Simulation summary

Pt4NiCoRu2 [R-3m] by r2SCAN → near-Fermi-level density of states (DOS, window half-width ≈ 0.2 eV) 1.100 states/eV per atom, spin polarization around the Fermi energy -17.97 %, maximum local spin moment 2.037 μ_B
fct PtCo by vdW-DF-C09 → near-Fermi-level density of states (DOS, window half-width ≈ 0.2 eV) 1.134 states/eV per atom, ⟨v_F⟩ 3.889 10⁵ m/s, spin polarization around the Fermi energy -62.38 %, maximum local spin moment 1.792 μ_B [expt.: ordered moment 1.7 μB (for Co, on a powder)]
WTiN2 [P4/mmm] by PBEsol → near-Fermi-level density of states (DOS, window half-width ≈ 0.2 eV) 0.503 states/eV per atom
Ni3IrSi4 [Pm] by LDA → near-Fermi-level density of states (DOS, window half-width ≈ 0.2 eV) 0.276 states/eV per atom
LiMg [R-3m], on the lattice of MgAg by r2SCAN+rVV10 → near-Fermi-level density of states (DOS, window half-width ≈ 0.2 eV) 0.353 states/eV per atom, ⟨v_F⟩ 9.314 10⁵ m/s
vanadium oxymonochloride [Pmmn], -0.8% biaxial strain in the (001) plane by vdW-DF2 → near-Fermi-level density of states (DOS, window half-width ≈ 0.2 eV) 0.668 states/eV per atom, spin polarization around the Fermi energy 100 %, maximum local spin moment 1.956 μ_B, E_strained − E_unstrained 1.165 meV per atom, average in-plane stress (tensile positive) -1.427 GPa [expt.: VOCl (Pmmn): ordered moment 1.3 μB (for V, roughly, at 2 K, by neutron diffraction, on a powder)]
ordered In0.5Ga0.5Te [P4/mmm] by PBE → near-Fermi-level density of states (DOS, window half-width ≈ 0.2 eV) 0.473 states/eV per atom
NiPdCoRu [Pmmm], on the lattice of FeCoPdNi by PBE (remark: doubtful) → near-Fermi-level density of states (DOS, window half-width ≈ 0.2 eV) 1.520 states/eV per atom
Li2H2PCl [Pm] by PBE+D3(BJ) (remark: doubtful) → near-Fermi-level density of states (DOS, window half-width ≈ 0.2 eV) 0.049 states/eV per atom
Cu2Mg [P6/mmm] by PBEsol (remark: doubtful) → near-Fermi-level density of states (DOS, window half-width ≈ 0.2 eV) 0.386 states/eV per atom, ⟨v_F⟩ 8.803 10⁵ m/s
PdRu3 [Pm-3m] by PW91 → near-Fermi-level density of states (DOS, window half-width ≈ 0.2 eV) 1.167 states/eV per atom, ⟨v_F⟩ 5.204 10⁵ m/s
Al2CuPtNi2 [P-4m2], at 10 GPa by PBEsol → near-Fermi-level density of states (DOS, window half-width ≈ 0.2 eV) 0.587 states/eV per atom
MnCrO4 [Cmmm], at 15 GPa by PBEsol → near-Fermi-level density of states (DOS, window half-width ≈ 0.2 eV) 0.374 states/eV per atom, spin polarization around the Fermi energy -64.24 %, maximum local spin moment 2.314 μ_B
PtPdNi2Si4 [Pm] by WC → near-Fermi-level density of states (DOS, window half-width ≈ 0.2 eV) 0.317 states/eV per atom
Al3NiCo [R3m], -3% biaxial strain in the (0001) plane, other dimensions held by PBEsol → near-Fermi-level density of states (DOS, window half-width ≈ 0.2 eV) 0.879 states/eV per atom, spin polarization around the Fermi energy -44.06 %, maximum local spin moment 1.032 μ_B, E_strained − E_unstrained 21.66 meV per atom, average in-plane stress (tensile positive) -9.406 GPa
tantalum disulphide, 2D sheet by r2SCAN → near-Fermi-level density of states (DOS, window half-width ≈ 0.2 eV) 0.732 states/eV per atom